* L10 AgAu: MACE-MPA-0 (machine-learned potential) volume 18 Å³/atom
* Ga1 Li1 Se2 (space group Cm, monoclinic): PBE volume 24 Å³/atom; vs experiment: Ga1 Li1 Se2 (Pna21): volume 22.98 Å³/atom (diffraction)
* HgGeSe2 (space group Pmn21): PBEsol volume 23 Å³/atom
* ordered Mg0.5Cd0.5GeAs2 (space group I-4, tetragonal): r²SCAN volume 25 Å³/atom
* Co2 Fe3 Ni1 Sn6 (space group Cmmm, orthorhombic): PBE volume 18 Å³/atom
* ordered In0.5Ga0.5P0.5As0.5 (space group P3m1, trigonal): PET-OMAD-S (machine-learned potential) volume 24 Å³/atom
* Mo1 Se4 Ta1 (space group Cm, monoclinic): PBE+D3(BJ) volume 20 Å³/atom
* Cu3Ir (space group Pm-3m): PBEsol volume 12 Å³/atom
* InGaAlSb3 (space group Imm2): PBEsol volume 31 Å³/atom
* ordered Sc0.625Al0.25In0.125N (space group Cmm2, orthorhombic): PBEsol volume 11 Å³/atom
* Ba2 Ca1 O6 W1 (space group I4/m, tetragonal): vdW-DF2 volume 16 Å³/atom; vs experiment: volume 14.76 Å³/atom (diffraction)
* ordered Sn0.375Si0.625 (space group P-43m, cubic): PET-MAD-S 1.6 (machine-learned potential) volume 25 Å³/atom
* N6 Sc5 Y1 (space group C2/m, monoclinic): r²SCAN volume 12 Å³/atom
* ordered SiSe1.5S0.5 (space group P1, triclinic): LDA volume 26 Å³/atom
* Al1 As3 Ga3 In2 P3 (space group P1, triclinic): GFN1-xTB (tight binding) volume 23 Å³/atom
* P2 S6 Ti1 V1 (space group C2, monoclinic): PBE+D3(BJ) (remark: doubtful) volume 18 Å³/atom